DFT results

At the PBEsol level, trigonal TiNb3C2 (P3m1) shows a volume per atom of 13.5 A^3/atom. At the SOGGA level, orthorhombic HfTi3CN (Amm2) shows a volume per atom of 13.1 A^3/atom. According to r²SCAN, monoclinic GaAl3As2BiSb (Cm) has a volume per atom of 26.6 A^3/atom. According to PET-OMat-S (machine-learned potential), monoclinic HfZr2WN4 (P2/m) has a volume per atom of 11.5 A^3/atom. At the PBEsol level, tetragonal Ga2S2Te (I41md) (-0.75% biaxial strain parallel to (110)) shows a volume per atom of 25.0 A^3/atom. According to PBEsol, hexagonal AgNi2In (P63/mmc) has a volume per atom of 14.8 A^3/atom. At the mBEEF level, orthorhombic Cs2PdS2 (Immm) shows a volume per atom of 30.4 A^3/atom. At the PBEsol level, trigonal MgSnSe2 (P3m1) shows a volume per atom of 27.3 A^3/atom. According to PBEsol, monoclinic Sc4S3O3 (C2) has a volume per atom of 16.7 A^3/atom. At the HSE06+D3(BJ) level, rhombohedral YNiNS (R-3m) shows a volume per atom of 15.9 A^3/atom. According to vdW-DF-cx, tetragonal Mo2IrSi3 (P4/mmm) (+1% biaxial strain parallel to (110)) has a volume per atom of 13.8 A^3/atom. According to HISS, tetragonal ordered InP0.4Sb0.6 (I-4m2) has a volume per atom of 30.4 A^3/atom. At the PET-OMat-S (machine-learned potential) level, orthorhombic ordered Cd0.25Hg0.75S0.25Te0.75 (Amm2) shows a volume per atom of 34.1 A^3/atom. At the HSE06 level, tetragonal ScAu5 (P4/mmm) shows a volume per atom of 18.1 A^3/atom. At the r²SCAN level, tetragonal ordered Mg0.8Cd0.2O (I4/m) shows a volume per atom of 10.2 A^3/atom. At the PBEsol+D3(BJ) level, monoclinic Mg2BeS3 (Cc) shows a volume per atom of 18.8 A^3/atom. According to r2SCAN+SOC, trigonal InAl5Sb6 (P3m1) has a volume per atom of 30.4 A^3/atom. According to SevenNet-0 (machine-learned potential), trigonal ScIn2N3 (P-3m1) has a volume per atom of 12.6 A^3/atom. According to vdW-DF3-opt2, orthorhombic CuGaSeTe (I212121) has a volume per atom of 24.7 A^3/atom. At the r2SCAN+SOC level, CuAu-ordered CuInS2 (P-4m2) shows a volume per atom of 21.2 A^3/atom. As measured, CuInS2 (I-42d) has a volume of 21.20 Å³/atom (diffraction). At the r2SCAN+D3(BJ)-ATM level, Rb2H2Te (C2/c) (+1.6% biaxial strain in the (100) plane) shows a volume per atom of 30.7 A^3/atom. According to PBEsol, orthorhombic ScGe2NbO6 (Amm2) has a volume per atom of 13.4 A^3/atom. At the MACE-MPA-0 (machine-learned potential) level, Ba5SSe4 (Immm) shows a volume per atom of 36.4 A^3/atom. According to HSE06, V3HfCN3 (I4mm) has a volume per atom of 9.4 A^3/atom. At the r²SCAN level, rhombohedral ordered MgSe0.25Te0.75 (R3m) shows a volume per atom of 31.8 A^3/atom. At the PBEsol level, rhombohedral CdAlAsSe (R3m) (-2% biaxial strain parallel to (0001)) shows a volume per atom of 24.5 A^3/atom. At the LDA level, CuZnAlSe3 (Cm) shows a volume per atom of 21.0 A^3/atom. According to PBEsol+U, LaMnSbO6 (P312) has a volume per atom of 13.2 A^3/atom. According to r²SCAN, Pb3SnO6 (R-3) (at 6 GPa) has a volume per atom of 13.8 A^3/atom. At the LDA level, monoclinic RuGe2 (C2/m) shows a volume per atom of 15.2 A^3/atom. According to HSE06, cubic Ba (Im-3m) (+3% biaxial strain parallel to (001)) has a volume per atom of 68.7 A^3/atom. Experimentally, unstrained Ba (Im-3m) has a volume of 63.44 Å³/atom (300 K, diffraction). According to HISS, monoclinic Pd3CuAg2O6 (P2/m) has a volume per atom of 12.8 A^3/atom.